{"compound": "zabuyelite (Li2CO3)", "space_group": "C2/c", "method": "DFT-PBE", "remark": "without LO-TO splitting", "highest zone-center phonon frequency [cm⁻¹]": 1449, "observed": "highest zone-centre phonon 1468 cm⁻¹ (powder, ATR infrared spectroscopy)"}
{"compound": "HgCdMg₂Te₄", "space_group": "Cm", "system": "+1.5% isotropic strain within the (001) plane", "method": "mBJ", "hole mass (harmonic mean over directions) [m_e]": 0.392}
{"compound": "W₃NbCN₃", "space_group": "Cm", "method": "MS2", "remark": "doubtful: it includes the strain energy of another functional's geometry", "formation energy [eV per atom]": 0.0}
{"compound": "ordered Mg₀.₅Zn₀.₅O", "space_group": "P3m1", "system": "+1.6% [0001] uniaxial strain", "method": "DFT-PBE", "volume [Å³ per atom]": 12}
{"compound": "WO2", "space_group": "P42/mnm", "system": "on the lattice of RuO2", "method": "hybrid DFT (HSE06)", "calculated band gap [eV]": 0.0}
{"compound": "rhombohedral double perovskite IrLaBa₂O₆", "method": "DFT-PBE", "net magnetic moment [μB per atom]": 0.2}
{"compound": "GeSnS₂Se₂", "system": "ultrathin sheet", "method": "DFT (r2SCAN)", "electron affinity [eV]": 5.6}
{"compound": "phenacite-type Ge₃N₄", "system": "-3.6% isotropic strain within the (0001) plane", "method": "DFT (r2SCAN)", "remark": "without LO-TO splitting", "highest zone-center phonon frequency [cm⁻¹]": 977, "observed": "unstrained Ge3N4 (Fd-3m): highest zone-centre phonon 856 cm⁻¹ (powder, Raman spectroscopy)"}
{"compound": "Pb₆Se₅Te", "space_group": "P6̄m2", "method": "PET-OMat-S (machine-learned potential)", "remark": "without LO-TO splitting", "highest zone-center phonon frequency [cm⁻¹]": 131}
{"compound": "karrooite (Ti₂MgO₅)", "space_group": "Cmcm", "system": "+3% isotropic strain within the (001) plane", "method": "PET-MAD-S 1.6 (machine-learned potential)", "energy relative to the unstrained cell [meV/atom]": 21.31, "mean in-plane stress, positive in tension [GPa]": 9.665}
{"compound": "WGeO4", "space_group": "Pnna", "system": "-1% biaxial strain in the (010) plane", "method": "DFT (r2SCAN)", "energy relative to the unstrained cell [meV/atom]": 1.953, "mean in-plane stress, positive in tension [GPa]": -2.060}
{"compound": "CdPb₃S₄", "space_group": "R3̄m", "system": "+3% isotropic strain within the (0001) plane", "method": "SevenNet-0 (machine-learned potential)", "volume [Å³ per atom]": 26}